First-principles data

Cu2AgAl3S6 (C2, No. 5)
functional: r2SCAN+D3(BJ)-ATM
remark: doubtful: it includes the strain energy of another functional's geometry
enthalpy of formation: -0.97 eV/atom

Au2Cu (P4/nmm, No. 129)
functional: EAM (force field)
remark: without LO-TO splitting
ω_max(Γ): 204 cm⁻¹

TiNi2Si2 (I4/mmm, No. 139)
functional: GGA-PBEsol
remark: without LO-TO splitting
ω_max(Γ): 558 cm⁻¹

ScHgZnAl (F-43m, No. 216)
functional: r²SCAN
lowest zone-centre optic mode frequency (negative when imaginary): 108.3 cm⁻¹

AgHfNbO5 (C2/c, No. 15)
functional: HISS
conduction-band effective mass: 0.52 m₀

Mn2CoGa (F-43m, No. 216)
functional: AM05
calculated E_g: 0.00 eV
observed: band gap 0 eV (metallic, no gap)

AuGeAs (P3m1, No. 156)
functional: optB86b-vdW
enthalpy of formation: 0.07 eV/atom

InAlN2 (Pmn21, No. 31), -0.8% uniaxial strain parallel to [010]
functional: HSE
calculated E_g^dir: 2.253 eV
observed: Al0.5In0.5N (alloy, wurtzite, P63mc): optical gap 2.56 eV (film, sputtered on sapphire, degenerate n-type 10^20-10^21 cm-3, Burstein-Moss shifted)

Ta2Se5 (C2/m, No. 12)
functional: MACE-MPA-0 (machine-learned potential)
remark: doubtful: it relaxed to a cell whose proportions differ from the given one's by over 8%
V/N: 35.9 Å^3/atom

CuSn2 (Fm-3m, No. 225), constrained to the PdSn2 lattice
functional: M06-SX
calculated E_g: 0.00 eV

Cd2SnO4 (C2/m, No. 12)
functional: HSE
calculated E_g: 1.96 eV

ilmenite-type ZnSiO3 (R-3, No. 148), -1.5% uniaxial strain parallel to [1-100]
functional: rigid-ion Morse (force field)
lowest zone-centre optic mode frequency (negative when imaginary): 154.7 cm⁻¹